DFT results

rhombohedral Zr2MgTe3 [R-3m, rhombohedral] by HSE06 → computed E_g 0.00 eV
monoclinic Nb2Ti3CN4 [C2/m, monoclinic] by r²SCAN → computed E_g 0.00 eV
rhombohedral Pa7LaO19 [R3m, rhombohedral] by r²SCAN → calculated density 9.20 g cm⁻³, signed distance to the hull of all other phases (positive above) 15 meV per atom, cohesive energy of the solid 7.66 eV per atom
monoclinic InSb2S4Cl [C2/m, monoclinic] by r2SCAN+rVV10 → average volume per atom 22.9 Å^3/atom
monoclinic SnSb2Te4(100) [P2/m, monoclinic] by r2SCAN+rVV10 → ionisation energy 4.57 eV
rhombohedral Rh3AlCo2S8(11-23) [R-3m, rhombohedral] by r2SCAN+rVV10 → surface energy γ 1.28 J m-2
rhombohedral Sn2In2Te3 [R-3m, rhombohedral], start: r²SCAN by G₀W₀@r2SCAN → hot-electron lifetime at 2 eV (G0W0) 13.2 fs, G₀W₀ IMFP for 2 eV electrons 16.3 nm, inelastic lifetime τ of 2 eV holes in the G0W0 approximation 23.5 fs, hole λ_inel (2 eV, G₀W₀) 16.0 nm, G₀W₀ IMFP for 5 eV electrons 2.2 nm
rhombohedral WHf2C3 [R-3m, rhombohedral] by r²SCAN → enthalpy of formation -0.67 eV per atom
Pd2Si [P-62m] by r2SCAN, from the Fermi surface → mean plasma frequency 4.45 eV; vs expt.: plasma energy = 2.8 eV (Drude fit to optical constants)
hexagonal BiRhHf [P63mc, hexagonal], no spin by r2SCAN+rVV10 → calculated density 12.98 g cm⁻³, cohesive energy of the solid 5.51 eV per atom, D(E_F) 0.068 per eV per atom
trigonal ordered Ge0.125Si0.875O2 [P3121, trigonal] by r²SCAN → Λ at κ_cum/κ_L = 0.5 (r2SCAN phonon BTE, 300 K) 17.3 nm, r2SCAN-BTE orientationally averaged lattice thermal conductivity at 300 K in the isotopically pure limit 3.68 W m-1 K-1, τ_4ph⁻¹/τ_tot⁻¹ for heat-carrying modes (r2SCAN-BTE, T = 300 K) 34.0 %
tetragonal ZnAg2GeSe4 [I-4, tetragonal], temperature: 300 by Boltzmann equation in PET-MAD, on a structure that the potential relaxed and DFT didn't → off-diagonal share of the lattice thermal conductivity at 300 K in an MLIP-based BTE calculation 21.45 %, relative weight of the four-phonon channel in the scattering of phonons that carry heat, from MLIP-based Boltzmann transport at 300 K 28.4 %, phonon mean free path at which the normalized cumulative κ_L reaches 0.5 (BTE with an MLFF, T = 300 K) 8.0 nm, lattice thermal conductivity along the a axis at 300 K from the Boltzmann transport equation with a machine learning interatomic potential 0.64 W m-1 K-1, lattice contribution to the thermal conductivity along b at 300 K (Boltzmann transport, ML interatomic potential) 0.64 W m-1 K-1, c-axis lattice thermal conductivity at 300 K from the Boltzmann transport equation with a machine-learned potential 0.54 W m-1 K-1
orthorhombic ScAgBaTe3 [Cmcm, orthorhombic] by r²SCAN → enthalpy of formation -1.34 eV per atom
tetragonal CuNiThSi2(102) [I-4m2, tetragonal], no spin by PBEsol → surface energy γ 1.83 J m-2
MgBe2O3 [Pnma] by HSE06 → net spin moment 0.00 Bohr magnetons per atom
cubic MnHf [Pm-3m, cubic] by r²SCAN → calculated density 10.86 g cm⁻³, signed distance to the hull of all other phases (positive above) 142 meV per atom, cohesive energy of the solid 4.80 eV per atom, D(E_F) 1.65 per eV per atom
α-zinc phosphate by r²SCAN → average volume per atom 12.9 Å^3/atom; vs expt.: volume = 12.80 Å³/atom (diffraction)
AgZnIn4 [P4/nbm] by r²SCAN → enthalpy of formation -0.01 eV per atom
PtTe4 [C2/m] by r2SCAN+rVV10, from the optical spectrum → free-carrier plasma frequency ω_p 7.00 eV
MgAlNOF6 [Imma] by HSE06+D3 → computed E_g 2.86 eV
cubic Ta4AlSe8 [F-43m, cubic] by r2SCAN, with independent particles → k_film(193 nm) 2.66, film n at 193 nm 2.37, thickness needed to block 193 nm light to OD 3 39 nm
MgIrBi [F-43m] by r2SCAN+rVV10 → shear elastic modulus 32 GPa, E-modulus 86 GPa
orthorhombic HfCs2O3 [Cmcm, orthorhombic] by r²SCAN → electronic part of the relative permittivity at the r²SCAN level 3.28
cubic ordered Mg0.75Hg0.25Se [P-43m, cubic] by r2SCAN+rVV10 → shear elastic modulus 16 GPa, E-modulus 43 GPa